DFT results

DFT-PBEsol run on diniobium carbide (Nb2C) [Pnma] finished: formation energy per atom = -0.57 eV/atom [measured: Nb2C (phase not stated): formation enthalpy = -194.97 kJ/mol (298 K)]
HSEsol run on LaYOs4 [F-43m], V_Y^× center, calculated in a cell of 48 atoms finished: electronic DOS in a window of about ±0.4 eV centered on the Fermi energy = 0.839 states/eV per atom
PET-MAD-S 1.6 (machine-learned potential) run on ScZrCu4Ga2 [P-6m2], (11-20) surface, 6.2 Å film finished: specific surface energy = 1.75 J m-2
DFT-PBEsol run on ordered RhPSe0.5S0.5 [P2_1] finished: onset energy of strong light absorption (abs. coeff. 10/μm) = 1.752 eV, reflectivity at 589 nm = 51.70 %, real refractive index (589 nm) = 5.471, absorption index k at 589 nm = 1.853, real refractive index (193 nm) = 1.357, absorption index k at 193 nm = 2.100
SevenNet-l3i5 (machine-learned potential) run on Au2Cu3Zn3 [Pmmm], Zn_Au^× center, 32-atom supercell, referenced to the pure elements finished: energy of formation = 0.21 eV
M06 run on ordered Cd0.5Zn0.5Se [I-42d], Zn_Cd^× center, calculated in a cell of 32 atoms finished: theoretical largest E_g near the Fermi energy = 2.217 eV, theoretical electronic gap between occupied and empty levels = 2.217 eV [measured: undoped Cd0.5Zn0.5Se (alloy, F-43m): band gap = 2.1 eV (experimental value quoted from Adachi's 2009 compilation)]
DFT-PBEsol run on Ba6PdAg5(100) slab [Cmmm], slab thickness = 8.4 Å finished: electron work function = 2.46 eV
vdW-DF-cx run on delafossite PtCoO2, W_Pt center, 1 out of 7 (remark: doubtful: it includes the strain energy of another functional's geometry) finished: substitution energy = 0.01 eV